First-principles data

| Compound | Space group | Case | observed | Method | Atomic volume [Å³/atom] |
|---|---|---|---|---|---|
| rhombohedral HgMg4Te5 | R3m, no. 160 | - | - | PBEsol0+SOC | 33.1 |
| Ag2TeI6 | R-3 | - | - | HSE06+D3 | 36.7 |
| Ge2SSe | I41/amd | at 2 GPa | - | HSE03 | 20.4 |
| rhombohedral MnCaF6 | R-3, no. 148 | - | - | HISS | 15.7 |
| tetragonal Cu2SrO2 | I4_1/amd, no. 141 | +1% (001) biaxial strain | - | DFT-r2SCAN | 14.8 |
| hexagonal GaNiTi | P-62m, no. 189 | - | volume 14.08 Å³/atom (diffraction) | DFT-r2SCAN | 13.6 |
| tetragonal AlZn3 | I4/mmm, no. 139 | - | - | DFT-HSE06 | 15.7 |
| monoclinic Ga3AlN3Sb | Cm, no. 8 | - | - | DFT-PBEsol | 16.7 |